When Ba2TiSnO6 (space group Fm-3m) is calculated with PBEsol, the crystal density is 6.707 g cm⁻³, the mean nearest-neighbour distance is 2.164 angstrom, the cell parameter a is 8.103 angstrom and the mean distance between the barium site and the 12 closest atoms is 2.865 angstrom. We ran PBE on chalcopyrite ZnGeAs₂ (space group I4̄2d, No. 122) (under uniaxial strain of -2% in the [001] direction) and found that its V/N is 23 Å^3/atom. Experimentally, unstrained ZnGeAs2 (I-42d) has a volume of 22.40 Å³/atom (diffraction). We ran WC on cubic SrCaFeNbO₆ (space group F4̄3m, No. 216) and found that its magnetization M is 0.1 μ_B/atom. We ran LDA on cubic SrF₂ and found that its computed smallest direct gap is 6.739 eV. We ran r2SCAN on anatase-type ZrO2 (space group I41/amd) (+2% biaxial strain in the (001) plane) and found that its V/N is 15 Å^3/atom. Measurements on unstrained ZrO2 (P21/c) find a volume of 11.88 Å³/atom (diffraction). We ran PBEsol on trigonal cobalt zinc oxide CoZnO₂ (space group P3m1, No. 156) and found that its computed band gap is 0.0 eV. We ran PET-OMat-S+D3(BJ) (machine-learned potential) on rhombohedral ScSbSe₂Te (space group R3m, No. 160) and found that its G_H is 28.92 GPa, its Young's modulus E in the Hill approximation is 71.55 GPa, its C11 is 84.22 GPa, its C12 is 23.64 GPa, its C13 is 28.82 GPa and its C33 is 77.40 GPa. We ran PBEsol on a free-standing 2D crystal of GeSe and found that its cell parameter a is 3.943 angstrom, its lattice constant b is 4.046 angstrom, its mean nearest-neighbour distance is 2.504 angstrom, its thickness excluding van der Waals radii is 2.653 angstrom, its minimum first-shell distance around Ge is 2.504 angstrom and its d_max from Ge to its first coordination shell is 2.672 angstrom. When monoclinic ordered Mg₀.₃₇₅Zn₀.₆₂₅O (space group Pm, No. 6) (under biaxial strain of -1% in the (001) plane) is calculated with PBE, the V/N is 13 Å^3/atom. When monoclinic WTa₂Ge₂Si₄ (space group C2, No. 5) is calculated with MACE-MPA-0 (machine-learned potential), the G_H is 145.5 GPa, the Young's modulus E in the Hill approximation is 362.3 GPa, the ν (Hill average) is 0.245, the aggregate compressional wave velocity V_P is 6.503 km/s, the polycrystalline transverse sound velocity is 3.781 km/s and the elastic Debye temperature θ_D is 511.5 K. When tetragonal ordered Zr₀.₅Hf₀.₅O₂ (space group P4̄m2, No. 115) (under biaxial strain of +2% in the (001) plane) is calculated with rev-vdW-DF2, the V/N is 11 Å^3/atom. When C15 ZrZn₂ (space group Fd3̄m, No. 227) is calculated with PET-OMat-S (machine-learned potential), the compression modulus is 101 GPa. When orthorhombic titanium yttrium aluminum oxide TiYAl₂O₆ (space group Imm2, No. 44) is calculated with HSE06, the computed band gap is 3.0 eV. When trigonal SnV₂CGe₂ (space group P3m1, No. 156) is calculated with PET-OMat-S (machine-learned potential) (remark: doubtful: it includes the strain energy of another functional's geometry), the E_form is 0.4 eV atom⁻¹. When monoclinic tungsten titanium ruthenium oxide WTiRu₂O₈ (space group P2/m, No. 10) is calculated with PET-MAD-S 1.6 (machine-learned potential) (remark: without LO-TO splitting), the highest-frequency Γ mode without LO–TO splitting is 732 cm⁻¹. We ran PBEsol on tetragonal Ge (space group I4/mmm, No. 139) (remark: doubtful) and found that its G_H is 36.39 GPa, its Young's modulus E in the Hill approximation is 91.26 GPa, its C11 is 103.1 GPa, its C12 is 42.30 GPa, its C13 is 34.01 GPa and its C33 is 130.3 GPa. In experiments on Ge (Fd-3m), the shear modulus is 56.4 GPa (isotropic-solid value) and the Young's modulus is 130 GPa. We ran LDA on InGaO3 (space group R3m) and found that its computed band gap is 1.3 eV. In the lab, InGaO3 (β-Ga2O3 type, C2/m) shows a band gap of 3.3 eV (approximate). We ran PBE on orthorhombic B₃P₂Sb (space group Imm2, No. 44) and found that its computed smallest direct gap is 0.794 eV. We ran rev-vdW-DF2 on trigonal TiSi₃C₃Sn (space group P3m1, No. 156) and found that its magnetization M is 0.0 μ_B/atom. When Sr3ZrHfTiO9 (space group Amm2) (+1.5% biaxial strain in the (100) plane) is calculated with PET-OMAD-S (machine-learned potential), the V/N is 13 Å^3/atom. We ran PBEsol on monoclinic Ba₂LaAsO₆ (space group C2/m, No. 12) (cell parameters taken from Ba₂LaSbO₆) and found that its mean nearest-neighbour distance is 2.182 angstrom and its mean distance between the arsenic site and the 6 closest atoms is 1.911 angstrom. When tetragonal ordered Ca₀.₅Sr₀.₅SnO₃ (space group P4/mmm, No. 123) (under an applied pressure of 6 GPa) is calculated with rigid-ion Morse (force field), the V/N is 13 Å^3/atom. When a free-standing 2D crystal of GeSb₂SeTe₃ is calculated with PBEsol, the cell parameter a is 4.139 angstrom, the mean nearest-neighbour distance is 2.919 angstrom, the thickness excluding van der Waals radii is 10.64 angstrom, the minimum first-shell distance around Te is 2.786 angstrom and the d_max from Te to its first coordination shell is 3.184 angstrom. We ran LDA on tetragonal TlLiOS (space group P4/nmm, No. 129) (remark: without LO-TO splitting) and found that its highest-frequency Γ mode without LO–TO splitting is 526 cm⁻¹. We ran optB88-vdW on hexagonal NbMoN₂Br₂ (space group P6̄m2, No. 187) (remark: doubtful: it includes the strain energy of another functional's geometry) and found that its E_form is -0.1 eV atom⁻¹. We ran PBEsol on B1 RbBr and found that its direction-averaged optical dielectric constant is 2.607, its mean long-wavelength refractive index is 1.615 and its double refraction (n_e − n_o) is 0.000. In experiments on RbBr (Fm-3m), the electronic permittivity is 2.33 (NaCl structure, square of refractive index) and the refractive index is 1.553 (single crystal, at 589 nm, 298 K). We ran rVV10 on monoclinic vanadium platinum telluride VPtTe₄ (space group P2/m, No. 10) and found that its E_form is -0.2 eV atom⁻¹. We ran PBE+D3(BJ) on trigonal Al₃PAs₂ (space group P3m1, No. 156) and found that its V/N is 22 Å^3/atom. When trigonal ordered Ga₀.₅Al₀.₅N (space group P3m1, No. 156) (ordering with P3m1 symmetry, 12% of pairs unlike) is calculated with PBE (remark: doubtful: it includes the strain energy of another functional's geometry), the total energy with respect to the P3m1 configuration with 25% unlike-atom pairs is -0.901 meV/atom. We ran r2SCAN on ZrHfN2 (space group P4/mmm) and found that its near-Fermi-level density of states (DOS, window half-width ≈ 0.2 eV) is 0.291 states/eV per atom and its average electron speed at the Fermi level is 10.73 10⁵ m/s. We ran RPBE+D3 on the lithium fluoride LiF and found that its static dielectric constant κ is 12. In experiments on it, the static permittivity is 9 (cubic). When rhombohedral ordered CdS₀.₂₅Se₀.₂₅Te₀.₅ (space group R3m, No. 160) (under biaxial strain of +4.5% in the (0001) plane) is calculated with PBE, the computed band gap is 0.3 eV.